Computed values

Sr2Zn4AlSn3 in P-4m2 by DFT (PBEsol) (remark: doubtful) => D(E) averaged from about 0.4 eV below to about 0.4 eV above EF 0.224 states/eV per atom
Hf2Co4Ga3 in C2/m, (010) surface, 6.4-Å-thick slab by PET-OMat-S (machine-learned potential) => surface energy 1.46 J/m2
PaO2 in Fm-3m, (110) surface, 5.7 Å film by PET-OMat-S (machine-learned potential) => surface energy 1.18 J/m2
Pd8AuIn2 in C2/m, (001) surface, 12.1-Å-thick slab by r2SCAN+SOC (remark: doubtful: it includes the strain energy of another functional's geometry) => surface energy 1.49 J/m2
SrO3 in Aea2, (010) surface, 12.9-Å-thick slab by HSE06 hybrid DFT => valence band maximum below the vacuum level 5.42 eV
WCo2Al in P4/mmm, Ti(W), substitution level 1/8 by r2SCAN meta-GGA => D(E) averaged from about 0.4 eV below to about 0.4 eV above EF 0.487 states/eV per atom
yttrium chromate(V) in I4_1/amd, (110) surface, 5.0-Å-thick slab by PBEsol+DMFT => largest paramagnetic-state d-shell local moment at long times 0.984 Bohr magnetons, max. instantaneous d moment 1.789 Bohr magnetons, quasiparticle mass renormalisation 2.924
Cd4S3Se in Cm by DFT (PBEsol) => strong optical absorption onset E_onset at 10 μm⁻¹ 2.521 eV, reflectivity R(λ = 589 nm) 22.47 %, n at 589 nm 2.759, extinction coefficient at 589 nm 0.324, n at 193 nm 2.014, extinction coefficient at 193 nm 1.622 [experiment: CdSe0.25S0.75 (alloy, P63mc): refractive index 2.32 (film, transmission)]